(10-10)-oriented Sc2InP surface in P6_3/mmc, No. 194; r²SCAN; work function 3.53 eV
Ga in Pnnm, (101) surface; PBEsol; work function 4.22 eV [observed: Ga (Cmce): work function 4.2 eV]
(150)-oriented Y3RuSe2 surface in Immm, No. 71; r²SCAN; work function 3.16 eV
(111)-oriented alpha-PbO2 surface in Pbcn, No. 60; r²SCAN; work function 6.42 eV
(103)-oriented VTc2Si surface in P4/mmm, No. 123; PBEsol; work function 4.65 eV
CoNiB in Fmmm, (101) surface; r²SCAN; work function 4.72 eV
LiCuSb in P-6m2, (11-20) surface; r²SCAN; work function 4.38 eV
(103)-oriented Ta2W3Si10 surface in I4/mmm, No. 139; r²SCAN; work function 4.94 eV
(001)-oriented NbNiOs surface in Pnma, No. 62, spin-paired calculation; r²SCAN; work function 3.70 eV
(111)-oriented SmNiB4 surface in I4/mmm, No. 139, spin-paired calculation; r²SCAN; work function 4.05 eV
(100)-oriented Sr2Pd surface in Pnma, No. 62; r²SCAN; work function 2.62 eV
(10-10)-oriented Zr5Al3C surface in P6_3/mcm, No. 193; r²SCAN; work function 4.59 eV